Calculated properties

compound  symmetry  system  theory  remark  result  measured
intermetallic YNiAl3  Pnma, no. 62  -  PET-OMat-S (machine-learned potential)  -  ΔEf -0.60 eV per atom  formation enthalpy = -299 kJ/mol, or -0.6198 eV/atom (high-temperature direct synthesis calorimetry)
palmierite-type Sr3V2O8  -  -  HSE  -  theoretical largest spacing between adjacent energy levels near the Fermi level 5.241 eV; theoretical energy of the lowest unoccupied state relative to the highest occupied state 5.241 eV  band gap = 3.45 eV (powder, 295 K, UV-visible diffuse reflectance)
PdSiS2Se  C2/m, no. 12  As substituting for Se (AsSe), 1 in 6  vdW-DF-C09  doubtful  theoretical largest spacing between adjacent energy levels near the Fermi level 0.370 eV  -
GdLa2O3  -  (10-10) film, about 9 Å thick (on the ordered crystal's own axes)  r²SCAN  -  vacuum work function 3.13 eV  -
strontium magnesium phosphide (SrMg5P4)  P-3m1, no. 164  -  GGA-PBEsol  without LO-TO splitting  highest Γ-point phonon frequency 345 cm-1  -
Sr8Mg  I4/mmm  -  AM05  doubtful: it includes the strain energy of another functional's geometry  ΔEf 0.00 eV per atom  -
vanadium indium aluminum oxide (VIn2AlO6)  R3, no. 146  -  r²SCAN  doubtful  theoretical largest spacing between adjacent energy levels near the Fermi level 1.989 eV  -
PtCu2Al  I-4m2  neutral Pt vacancy, 32-atom cell  r²SCAN  -  average outward breathing displacement of the defect's nearest neighbours -0.051 Å; largest host-atom relaxation distance 0.140 Å  -
intermetallic TiTaW14  Cmmm, no. 65  neutral W monovacancy (VW) (site 5 of 6), 32-atom cell, from the pure elements  r²SCAN  -  defect formation energy 4.71 eV  -
Ge  P43212  (100) surface, 11.9 Å film, hydrogen-capped  optB88-vdW  -  CBM depth below vacuum 4.00 eV  -
sodium calcium tin bromide (Na2CaSnBr6)  R3, no. 146  neutral Na monovacancy (VNa) (site 1 of 2), 30-atom cell, from the pure elements  HSE  doubtful: it includes the strain energy of another functional's geometry  defect formation energy 3.61 eV  -
intermetallic PdAg4Sn(110) surface  C2/m, no. 12  7.6 Å film  TM  doubtful: it includes the strain energy of another functional's geometry  γ_surf 1.25 J/m^2  -
manganese platinum sulfide (Mn3PtS8)  R-3m, no. 166  neutral S monovacancy (VS) (next to 2 Mn and 1 Pt), 24-atom cell  PBEsol+DMFT  -  highest long-lived on-site d-electron moment in the paramagnetic (PM) phase 3.542 Bohr magnetons; largest equal-time local magnetic moment of any d shell 3.738 Bohr magnetons  -
KTlCdSnTe4(010) surface  I222, no. 23  16.8 Å film  GGA-PBEsol  -  CBM depth below vacuum 4.35 eV  -
TeAsCl  P63mc, no. 186  ultrathin sheet, 3 layers  r²SCAN+D3(BJ)  -  average nearest-neighbor distance 2.743 Å; vertical height h between the lowest and highest atoms 15.71 Å; average interlayer spacing 6.284 Å  -
strontium palladium antimonide (SrPdSb)  P-6m2, no. 187  (11-20) slab, 6.8 Å film  r²SCAN+D3(BJ)-ATM+SOC  -  vacuum work function 3.82 eV  -
CsH4AlO2F4  C2/c, no. 15  neutral H monovacancy (VH) (site 2 of 2), 24-atom cell  HSE12  doubtful: differences from other cells or methods may come from unequal k-meshes, smearings or other settings  highest spin magnetic moment among all atomic sites 0.769 Bohr magnetons  -
intermetallic Zr3AgZn2  P4/mmm, no. 123  neutral Ag on the Zr site (AgZr) (13-fold site), 24-atom cell, from the pure elements  HSE  doubtful: it includes the strain energy of another functional's geometry  defect formation energy 0.55 eV  -
lead tin selenide (PbSnSe2)  P-1, no. 2  neutral Pb monovacancy (VPb) (site 1 of 2), 24-atom cell, from the pure elements  HSE  doubtful: it includes the strain energy of another functional's geometry  defect formation energy 0.98 eV  -
AlB2-type VB2  P6/mmm  (10-11) surface, 3.9 Å film  HSE  -  density of states within about 0.2 eV of the Fermi energy 0.204 states/eV per atom  -
AgCuAu2Sn2  Cmme  (110) surface, 10.6 Å film  r²SCAN+SOC  -  density of states within about 0.2 eV of the Fermi energy 0.339 states/eV per atom  -
Y5Ge6  Cmmm  -  GGA-PBEsol  -  density of states within about 0.4 eV of the Fermi energy 0.442 states/eV per atom  -
Y2PtSi3  P6/mmm  Ge substituting for Si, 1 in 12  AM05  doubtful: it includes the strain energy of another functional's geometry  energy of substitution 0.32 eV  -
scandium vanadium oxide (Sc2V3O8)  C2/m, no. 12  -  HSE  doubtful  theoretical band gap 1.83 eV  -